We ran r2SCAN+D3(BJ) on ScAl$_5$N$_6$ in #156 and found that its calculated widest gap near the Fermi level is 3.434 eV and its calculated gap between filled and empty levels is 3.434 eV.
We ran SG4 on Rb$_4$CaCdSn$_2$ in #12 and found that its volume is 44 Å³/atom.
When the (110) surface of V3Mo2Ru in P4/mmm (4.3 Å film) is calculated with PBEsol, the surface energy is 3.0 J/m2.
When a two-dimensional (2D) nanosheet of InAlS$_3$ in #36 (2 layers) is calculated with rVV10, the cleavage energy is 0.3 J/m2.
When the (11-20) surface of RuCo2Ni in R3m (3.8 Å film) is calculated with PBEsol, the net magnetic moment is 1.1 μB/atom.
When CoNi$_3$ in #12 is calculated with mBEEF, the net magnetic moment is 1.0 μB/atom. Experimentally, CoNi3 (alloy, Fm-3m) has a saturation moment per atom of 0.9625 μB (magnetic induction).
When V$_4$Nb$_2$MoWTe$_{16}$ in #38 is calculated with r2SCAN+rVV10, the density of states within about 0.4 eV of the Fermi level is 0.394 states/eV per atom and the largest spin moment on one atom is 1.292 μB.
We ran r²SCAN on LaPdAs in #63 (remark: doubtful: the average over energy may be far from the value at the Fermi level itself, and can even change the other way) and found that its density of states within about 0.4 eV of the Fermi level is 0.425 states/eV per atom.
When MgIrP in #62 is calculated with PET-OMat-S (machine-learned potential), the lowest optical phonon at the zone centre (negative if imaginary) is 57.00 cm⁻¹.
When a HfZr$_2$C$_3$(001) slab in #139 (13.9 Å film) is calculated with HSE06, the work function is 4.1 eV.
We ran r²SCAN on a Ba$_2$NiN$_2$(001) slab in #139 (18.9 Å film) and found that its largest spin moment on one atom is 1.084 μB.
We ran PBEsol on a $\mathrm{S_{Cl}}$ center in a sheet of tungsten(VI) dichloride dioxide (12.5% S) and found that its net spin moment of the cell is 1 μB and its largest spin moment on one atom is 0.376 μB.
We ran LDA on a $\mathrm{Te_{S}}$ center (site 7 of 12) in germanium disulfide in #7 (1 in 24) and found that its calculated widest gap near the Fermi level is 1.799 eV and its calculated gap between filled and empty levels is 1.799 eV. In the lab, undoped GeS2 (amorphous) shows an optical gap of 3.2 eV (298 K, approximate).
We ran GAM on LaY2RhPd2Sn3 in Amm2 and found that its density of states within about 0.2 eV of the Fermi level is 0.651 states/eV per atom.
We ran AM05 on a Ba$_2$Hf$_3$O$_8$(110) slab in #12 (5.7 Å film) and found that its electron affinity is 1.0 eV.
When S substituting for O (1-fold site) in Bi2TiO5 in Cmc21 (1 in 20) is calculated with LDA, the calculated widest gap near the Fermi level is 2.403 eV and the calculated gap between filled and empty levels is 2.403 eV.